DFT results

CuAl2-type chromium diantimonide in #140, non-spin-polarized
functional: DFT (PBE)
volume: 19.6 Å³ per atom
lab value: CrSb2 (Pnnm): volume 22.59 Å³/atom (diffraction)

InVO₃ in #62, lattice fixed to that of InCrO₃
functional: hybrid DFT (HSE06)
net magnetization: 0.40 Bohr magnetons per atom

InGa₂Al₂Sb₅ in #44, +1% biaxial strain parallel to (100)
functional: MACE-MPA-0 (machine-learned potential)
energy relative to the unstrained structure: 1.849 meV atom⁻¹
average in-plane stress (tensile positive): 0.947 GPa

tin monosulfide, isolated sheet, lattice fixed to that of SnSe
functional: optB86b-vdW
ionization potential: 5.09 eV

Sb₃B₄N₇ in #8, under 2 GPa
functional: rVV10
volume: 12.2 Å³ per atom

Cd₂PF in #166, under 5 GPa
functional: DFT (LDA)
volume: 14.9 Å³ per atom

CaY in #221
functional: DFT (PBE)
volume: 35.7 Å³ per atom

AlBAs₂ in #12, lattice fixed to that of AlBSb₂
functional: DFT (LDA)
D(E) averaged from about 0.2 eV below to about 0.2 eV above E_F: 0.414 states/eV per atom